{"compound": "Cd2IP", "space_group": "P3m1, #156", "system": "ε_biax = -2.4% in the (0001) plane, all other strains zero", "method": "rev-vdW-DF2", "softest optical mode frequency at q = 0 (negative if unstable) [1/cm]": 24.73}
{"compound": "C6Ta5V", "space_group": "P-3m1, #164", "system": "under uniaxial strain of +3% in the [11-20] direction", "method": "vdW-DF-cx", "DOS within ~0.4 eV of EF [states/eV per atom]": 0.374}
{"compound": "Ga3Mn5", "space_group": "P63/mcm, #193", "method": "PET-OMat-S (machine-learned potential)", "ΔEf [eV/atom]": -0.03}
{"compound": "GeO4Sn", "space_group": "Cmmm, #65", "system": "under uniaxial strain of -3% in the [010] direction", "method": "LDA", "remark": "without LO-TO splitting", "maximum zone-center phonon frequency (no LO-TO splitting) [1/cm]": 839}
{"compound": "FeSi-type RuSi", "space_group": "P213", "system": "-3% uniaxial strain along [111]", "method": "PBE", "softest optical mode frequency at q = 0 (negative if unstable) [1/cm]": 160.0}
{"compound": "Sc2SeTe2", "system": "sheet", "method": "optB88-vdW", "hole eff. mass (directional harmonic avg.) [m_e]": 0.191}
{"compound": "bismuth titanate (Bi4Ti3O12)", "space_group": "C2/m, #12", "system": "under biaxial strain of +1.6% in the (001) plane", "method": "PET-OMat-S (machine-learned potential)", "E_strain [meV/atom]": 3.352, "avg. in-plane stress (+ = tension) [GPa]": 2.399}
{"compound": "niobium arsenide (NbAs)", "space_group": "I41md, #109", "system": "at the lattice parameters of NbP", "method": "r2SCAN", "mean nearest-neighbor separation [Å]": 2.541, "mean bond length between the As site and its 6 nearest neighbours [Å]": 2.542}
{"compound": "SrGeO2", "system": "sheet", "method": "HSE06", "calculated direct band gap [eV]": 3.174}
{"compound": "Li8ZrO6", "space_group": "R-3", "method": "PET-OMat-S (machine-learned potential)", "atomic volume [Å³/atom]": 9.1}
{"compound": "Sr3ZrRuO7", "space_group": "I4mm", "method": "SevenNet-0 (machine-learned potential)", "ΔEf [eV/atom]": -2.55}
{"compound": "AsIn2P", "space_group": "R3m, #160", "system": "under biaxial strain of +3% in the (0001) plane", "method": "PBEsol", "E_strain [meV/atom]": 17.69, "avg. in-plane stress (+ = tension) [GPa]": 3.399}
{"compound": "Be5S4Te", "space_group": "I-4m2, #119", "method": "PBE", "atomic volume [Å³/atom]": 16.0}
{"compound": "O4SiSn", "space_group": "Fmmm, #69", "system": "at the lattice parameters of GeSiO4", "method": "PBE", "remark": "doubtful", "hole eff. mass (directional harmonic avg.) [m_e]": 1.644}
{"compound": "CuAu-ordered InGaP2", "space_group": "P-4m2", "system": "-1.5% biaxial strain in the (001) plane", "method": "PET-OMat-S (machine-learned potential)", "atomic volume [Å³/atom]": 23.2}
{"compound": "RuCoSi4", "space_group": "R-3m", "method": "PBE", "atomic volume [Å³/atom]": 14.0}
{"compound": "O5SbTa", "space_group": "I4mm, #107", "system": "at 10 GPa", "method": "PBEsol", "change in cell volume [%]": -7.553}
{"compound": "PdRuSi4", "space_group": "R-3m, #166", "system": "ε_biax = +1% in the (0001) plane, all other strains zero", "method": "MACE-MPA-0 (machine-learned potential)", "remark": "doubtful: it relaxed to a cell whose proportions differ from the given one's by over 8%", "E_strain [meV/atom]": 3.119, "avg. in-plane stress (+ = tension) [GPa]": 3.093}
{"compound": "TiVO4", "space_group": "Pc", "method": "PBE", "calculated band-gap energy [eV]": 0.00}
{"compound": "F6K2MgPt", "space_group": "I4/mmm, #139", "system": "at 5 GPa", "method": "B3LYP", "calculated direct band gap [eV]": 4.152}
{"compound": "O3Sn2Zn", "space_group": "Cmm2, #35", "method": "PBE+D3", "effective mass of electrons [m_e]": 0.49}
{"compound": "AsGa3Sb2", "space_group": "P3m1, #156", "system": "at the lattice parameters of In3AsSb2", "method": "r2SCAN", "remark": "doubtful", "DOS within ~0.2 eV of EF [states/eV per atom]": 0.046}
{"compound": "HfNbSi4Ti2", "space_group": "Pmmm, #47", "system": "at 2.5 GPa", "method": "r2SCAN", "a [Å]": 3.629, "length of lattice vector b [Å]": 4.454, "unit cell dimension c [Å]": 7.552, "mass per unit volume [g/cm^3]": 6.522, "mean nearest-neighbor separation [Å]": 2.593, "smallest first-neighbour distance of silicon [Å]": 2.559}
{"compound": "cubic rubidium lead iodide", "space_group": "Pm-3m, #221", "method": "PBE+D3", "hole eff. mass (directional harmonic avg.) [m_e]": 0.122}
{"compound": "platinum silicide (PtSi)", "space_group": "P4/nmm, #129", "method": "PBE", "atomic volume [Å³/atom]": 14.8, "measured": "PtSi (Pnma): volume = 14.79 Å³/atom (diffraction)"}
{"compound": "Ge2HfO8Zr", "space_group": "Pmmm, #47", "system": "under biaxial strain of -1% in the (001) plane", "method": "PBE", "distance from Hf to its farthest first-shell neighbor [Å]": 2.065, "strain perpendicular to the (001) plane [%]": 0.355}
{"compound": "SSeZn2", "space_group": "Pmn21, #31", "method": "r2SCAN", "a [Å]": 3.901, "length of lattice vector b [Å]": 6.765, "unit cell dimension c [Å]": 6.403, "mass per unit volume [g/cm^3]": 4.753, "mean nearest-neighbor separation [Å]": 2.362, "smallest first-neighbour distance of zinc [Å]": 2.332}
{"compound": "cadmium metastannate (CdSnO3)", "space_group": "R32, #155", "system": "under uniaxial strain of +0.75% in the [1-100] direction", "method": "PET-MAD-S 1.6+D3(BJ) (machine-learned potential)", "atomic volume [Å³/atom]": 12.8}
{"compound": "GaMo3", "space_group": "Pm-3n, #223", "system": "at the lattice parameters of V3Ga", "method": "WC", "calculated band-gap energy [eV]": 0.00, "measured": "unstrained GaMo3 (Pm-3n): band gap = 0 eV (a metal, no gap)"}
{"compound": "S2Se2VZr", "space_group": "P-3m1, #164", "system": "under biaxial strain of -1.5% in the (0001) plane", "method": "PBE+D3(BJ)", "DOS within ~0.2 eV of EF [states/eV per atom]": 0.411, "spin polarisation in the vicinity of the Fermi level [%]": 54.39, "maximum local spin moment [Bohr magnetons]": 1.142, "E_strain [meV/atom]": 3.905, "avg. in-plane stress (+ = tension) [GPa]": -1.931}
{"compound": "Ba2MoNiSe6", "space_group": "Fm-3m, #225", "method": "AM05", "net magnetic moment μ [Bohr magnetons per atom]": 0.07}
{"compound": "Sn3Si3C4Ge2", "space_group": "P3m1", "system": "-1% uniaxial strain along [1-100]", "method": "rev-vdW-DF2", "atomic volume [Å³/atom]": 16.7}